DFT results

PBE+U run on rhombohedral Co1 O7 V3 (R-3) finished: largest atomic spin magnetic moment = 2.670 Bohr magnetons
r²SCAN run on monoclinic Ge1 Mn1 Sb2 Se4 Te1 (Cm) finished: largest atomic spin magnetic moment = 4.424 Bohr magnetons
PBE+U run on rhombohedral Cu2 Mn3 O8 Sb1 (R-3m) finished: largest atomic spin magnetic moment = 4.240 Bohr magnetons
PBE+rVV10L+U run on Co3Sn2S2 (R-3m), +0.5% biaxial strain in the (0001) plane finished: largest atomic spin magnetic moment = 1.172 Bohr magnetons; vs experimental value: unstrained Co3Sn2S2 (rhombohedral shandite-type, kagome Co layers, R-3m): ordered moment 0.32 μB (single crystal, for Co, 2 K, bulk magnetization)
BLYP run on trigonal Ca1 Mn2 Sb2 (P-3m1), ε_biax = -2.4% in the (0001) plane, all other strains zero finished: largest atomic spin magnetic moment = 3.917 Bohr magnetons, E_strain = 10.09 meV/atom, average in-plane stress (tensile positive) = -2.540 GPa; vs experimental value: unstrained Ca1 Mn2 Sb2 (P-3m1): ordered moment 3.4 μB (for Mn, neutron diffraction)
PBE run on Cs2MoZnF6 (Fm-3m) (remark: doubtful) finished: largest atomic spin magnetic moment = 1.085 Bohr magnetons
SCAN run on orthorhombic Bi1 Co1 O2 S1 (Pmm2), at 4.5 gigapascals finished: largest atomic spin magnetic moment = 1.810 Bohr magnetons
r²SCAN run on orthorhombic Cu2 Mn1 S4 Sn1 (Fmm2) finished: largest atomic spin magnetic moment = 4.233 Bohr magnetons; vs experimental value: Cu2 Mn1 S4 Sn1 (I-42m): ordered moment 4.28 μB (for Mn, at 2 K, by neutron diffraction, on a single crystal)
PBE+U run on monoclinic Ba2 Fe1 O5 V1 (Cc) finished: largest atomic spin magnetic moment = 4.060 Bohr magnetons
PBE run on hexagonal Mo2 Ni3 P1 (P6_3/mmc) finished: largest atomic spin magnetic moment = 0.120 Bohr magnetons
PW91 run on CrN (I4/mmm), +1.2% biaxial strain in the (001) plane finished: largest atomic spin magnetic moment = 2.031 Bohr magnetons; vs experimental value: unstrained CrN (orthorhombic antiferromagnetic, Pnma): ordered moment 2.36 μB (for Cr, neutron diffraction)
r²SCAN run on hexagonal F9 Rb3 V2 (P6_3/mmc) finished: largest atomic spin magnetic moment = 1.870 Bohr magnetons